| Compound | Symmetry | System | Method | Remark | Result | lab value |
|---|---|---|---|---|---|---|
| O4SiSn | C2 | - | vdW-DF-C09 | doubtful | hole effective mass (harmonic mean over directions) 4.956 m0 | - |
| CoRh7Ru6 | P3m1 | biaxially strained by -1% in the (0001) plane | PBE | - | net magnetization 0.11 μB per atom | - |
| AlN | - | nanosheet, in-plane εxx = εyy = -1.6% | PBE | - | ionisation energy 5.33 eV | - |
| HfO8SiZr2 | Cm | - | r2SCAN | - | average Si-site bond length (6 nearest neighbors) 1.849 Å | - |
| Mg2CdZnTe4 | Cm | - | PET-OMAD-S (machine-learned potential) | - | cell volume per atom 32.2 Å3/atom | - |
| In2GaAlO6 | P-6m2 | - | PBE+D4 | - | cell volume per atom 11.4 Å3/atom | - |
| TaSbO5 | I4mm | - | LDA+U | doubtful | hole effective mass (harmonic mean over directions) 1.461 m0 | - |
| In4AlGaAs4Sb2 | P3m1 | -2.4% uniaxial strain along [1-100], other dimensions held | PBEsol | - | E_strain 4.809 meV per atom; axial stress under uniaxial loading (tensile positive) -2.333 GPa | - |
| ilmenite-type MgO3Si | - | biaxially strained by -1.5% in the (0001) plane | rigid-ion Morse (force field) | without LO-TO splitting | highest-frequency Γ mode without LO–TO splitting 932 cm^-1 | unstrained MgO3Si (R-3): highest zone-centre phonon = 802 cm⁻¹ (powder, 293 K, Raman spectroscopy) |
| MnSeO4 | Cmcm | - | PBEsol | not the ground state | formation energy -0.94 eV per atom | - |
| Hg2SSe | P3m1 | - | MACE-MPA-0 (machine-learned potential) | - | cell volume per atom 29.1 Å3/atom | - |
| HfO4Ti | P4/mmm | - | PBEsol | - | formation energy -3.23 eV per atom | HfO4Ti (orthorhombic alpha-PbO2 type, disordered, Pbcn): formation enthalpy = -2034 kJ/mol (powder, 298 K, oxide-melt solution calorimetry with tabulated oxide enthalpies) |
| AgBeN | P21/c | - | PBEsol | - | density ρ 6.323 g cm⁻³; mean nearest-neighbor separation 1.829 Å; length of lattice vector a 4.832 Å; b-axis length 5.196 Å; c-axis lattice parameter 5.538 Å; cell angle beta (conventional cell) 98.62 deg | - |
| LiOSTl | P4/nmm | - | LDA | doubtful: the cell is unstable against strain in DFT | C11 124.9 GPa; C12 52.86 GPa; C13 41.08 GPa; C33 80.41 GPa; C44 -127.5 GPa | - |
| SeTe2Zn3 | P3m1 | - | PBEsol | - | cell volume per atom 26.1 Å3/atom | - |
| CGeSi4Sn2 | Cm | biaxially strained by +1.5% in the (001) plane | LDA | - | cell volume per atom 20.3 Å3/atom | - |
| P2S6Zr | Fdd2 | biaxially strained by +1.2% in the (100) plane | HSE06@PBE | - | calculated direct gap Eg,dir 3.230 eV | - |
| elpasolite Cs2NaYF6 | Fm-3m | - | PBE | - | density ρ 4.208 g cm⁻³; mean nearest-neighbor separation 2.425 Å; length of lattice vector a 9.190 Å; average Y-site bond length (6 nearest neighbors) 2.192 Å | a = 9.057 Å (powder X-ray diffraction) |
| CHfK4O6 | Imm2 | - | CHGNet 0.3.0 (machine-learned potential) | without LO-TO splitting | highest-frequency Γ mode without LO–TO splitting 1353 cm^-1 | - |
| SrPbO2 | Pma2 | on the lattice of BaPbO2 | revPBE+D3(BJ) | - | calculated Eg 1.54 eV | - |
| CCrNTi | R3m | - | SevenNet-l3i5 (machine-learned potential) | not the ground state | formation energy -0.74 eV per atom | - |
| trigonal Te | P3121 | biaxially strained by -1.5% in the (0001) plane | PET-OMat-S+D3(BJ) (machine-learned potential) | - | cell volume per atom 32.4 Å3/atom | unstrained Te (P3221): volume = 33.77 Å³/atom (diffraction) |
| HfGeO4 | Cmmm | - | r2SCAN | - | hole effective mass (harmonic mean over directions) 1.677 m0 | - |
| AlNbO4 | Cmmm | biaxially strained by +2% in the (001) plane | PBE | - | hole effective mass (harmonic mean over directions) 1.843 m0; E_strain 9.368 meV per atom; direction-averaged in-plane stress σip (positive for tension) 7.199 GPa | - |
| Au3Se2 | P-421m | - | PET-OMat-S (machine-learned potential) | - | lowest zone-centre optic mode frequency (negative when imaginary) -30.67 cm^-1 | - |
| WC-type NTa | - | - | CHGNet 0.3.0 (machine-learned potential) | - | cell volume per atom 10.9 Å3/atom | volume = 10.78 Å³/atom (diffraction) |
| Pd3Co3Si2 | Pmmm | - | SevenNet-l3i5 (machine-learned potential) | - | lowest zone-centre optic mode frequency (negative when imaginary) 21.96 cm^-1 | - |
| MoN4NbTi2 | P4/mmm | - | MACE-MPA-0 (machine-learned potential) | - | C44 47.25 GPa | - |
| GeO7Sc2Si | Cm | constrained to the In2GeSiO7 lattice | PBE | - | mean nearest-neighbor separation 1.784 Å; average Sc-site bond length (6 nearest neighbors) 2.183 Å | - |
| Ge2Si2Ti3Zr | Pm | biaxially strained by -0.8% in the (010) plane | r2SCAN | - | cell volume per atom 16.0 Å3/atom | - |
| Ba3O9Ti2Zr | Pmm2 | external pressure of 4 GPa | HSE06 | - | calculated Eg 3.68 eV | - |
| Ga3InO6 | Cm | biaxially strained by -1.6% in the (100) plane | CHGNet 0.3.0 (machine-learned potential) | - | cell volume per atom 12.0 Å3/atom | - |